Simulation summary

| compound | symmetry | system | theory | remark | result | expt. |
|---|---|---|---|---|---|---|
| tetragonal PtV$_{2}$Ti$_{2}$ | I4/mmm, no. 139 | - | PBEsol | - | density of electronic states g(E) within roughly 0.2 eV on either side of the Fermi level 0.979 states/eV per atom; VRH shear modulus G 60.94 GPa; Young's modulus E in the Hill approximation 164.7 GPa; elastic modulus C$_{11}$ 253.1 GPa; elastic modulus C$_{12}$ 145.2 GPa; elastic modulus C$_{13}$ 147.2 GPa | - |
| tetragonal HfInSb | P4/nmm, no. 129 | - | PBEsol | - | min. optical phonon freq. at Γ (imag. as negative) 57.48 cm⁻¹ | - |
| hexagonal TiMoWC$_{3}$ | P$\bar{6}$, no. 174 | - | revTPSS | - | density of electronic states g(E) within roughly 0.2 eV on either side of the Fermi level 0.727 states/eV per atom | - |
| Ti4RhAg | P4/mmm | - | MACE-MPA-0 (machine-learned potential) | - | bulk modulus K 141 GPa | - |
| hexagonal Cr$_{3}$N | P6$_{3}$22, no. 182 | biaxially strained by -3% in the (0001) plane | LDA | - | mean atomic volume 9 Å³ per atom | - |
| hexagonal CaLiCO$_{3}$F | P$\bar{6}$m2, no. 187 | - | r²SCAN | doubtful | orientationally averaged effective hole mass (harmonic average) 1.409 m_e | - |
| hexagonal CdKSb | P6$_{3}$/mmc, no. 194 | - | PET-OMat-S (machine-learned potential) | - | mean atomic volume 37 Å³ per atom | - |
| cubic tricopper nitride (Cu$_{3}$N) | Pm$\bar{3}$m, no. 221 | - | LAK | - | mean atomic volume 14 Å³ per atom | volume 13.87 Å³/atom (diffraction) |
| Ca2BN2Br | R-3m | - | PET-OMAD-S (machine-learned potential) | - | lattice thermal conductivity at 300 K, averaged over x, y and z 5.402 W/(m·K); phonon thermal conductivity κ$_{ph}$ in the plane normal to c at 300 K 6.425 W/(m·K); lattice thermal conductivity parallel to c (300 K) 3.355 W/(m·K); isotropic average of the lattice thermal conductivity tensor at 300 K in the absence of isotopic disorder 5.502 W/(m·K) | - |
| orthorhombic CrTa$_{7}$ | Cmmm, no. 65 | - | r²SCAN | - | min. optical phonon freq. at Γ (imag. as negative) 86.26 cm⁻¹ | - |
| rhombohedral HgK$_{2}$Rb$_{2}$P$_{2}$ | R$\bar{3}$m, no. 166 | - | PET-MAD-S 1.6+D3(BJ) (machine-learned potential) | - | elastic modulus C$_{44}$ 4.52 GPa; ν$_{VRH}$ 0.326; polycrystalline longitudinal elastic wave velocity v$_{l}$ 2.916 km s⁻¹; speed of sound (shear waves, polycrystal) 1.480 km s⁻¹; Debye temperature (elastic) 148.4 K | - |
| cubic TiZr$_{3}$O$_{8}$ | P$\bar{4}$3m, no. 215 | biaxially strained by +1.6% in the (001) plane | r2SCAN+D3(BJ)-ATM | - | strain energy per atom 7.352 meV atom⁻¹; average in-plane stress (tensile positive) 6.620 GPa | - |